Tl2Cr2O7 (P-1): calculated and measured properties

### Volume
| source | value | notes |
|---|---|---|
| lab | 16.72 Å³/atom | diffraction |
| r²SCAN+rVV10 | 15.93 Å³/atom | calculated |
| r2SCAN | 16.78 Å³/atom | calculated |

### Density
| source | value | notes |
|---|---|---|
| lab | 5.5 g/cm³ | - |
| r²SCAN+rVV10 | 5.92 g/cm³ | calculated |
| r2SCAN | 5.62 g/cm³ | calculated |